MgZn2O3 (space group Cmc21) | HSE06 | calculated band gap 3.43 eV [observed: MgZn2O3 (alloy, P63mc): band gap 3.99 eV (film, optical transmission)]
Ba2InNbO6 (space group Fm-3m) | r2SCAN | formation energy -2.91 eV/atom